orthorhombic yttrium trifluoride (space group Pnma, no. 62) by HSE06 => electronic permittivity 2.47, refractive index 1.57, birefringence 0.036, reflectance below the gap 0.050, electronic polarisability 3.76 Å³ per formula unit; vs expt.: electronic permittivity = 2.397 (along b, 295 K, polarized infrared reflectance), refractive index = 1.46 (at 2500 nm)
orthorhombic silver(I) sulfide (Ag2S) (space group P212121, no. 19), valence-band holes by r²SCAN + spin-orbit coupling (remark: The undoped crystal's own electrons and holes change the coefficient by 10 μV/K or more up to 10²⁰ per cm³ at 300 K, up to 10²⁰ at 600 K and up to 10²⁰ at 900 K, and the second set's often at heavier doping and lower temperature too. Those values, of which some even have their sign reversed, hang on the overlap, and on giving electrons and holes the same relaxation time. r2SCAN can close a real gap. HSE06 gives these bands a gap of 0.11 eV) => Seebeck coefficient at 300 K (doping 1e+18 per cm³) -54 μV/K, Seebeck coefficient at 300 K (doping 1e+19 per cm³) -23 μV/K, Seebeck coefficient at 300 K (doping 1e+20 per cm³) 109 μV/K, Seebeck coefficient at 300 K (doping 1e+21 per cm³) 51 μV/K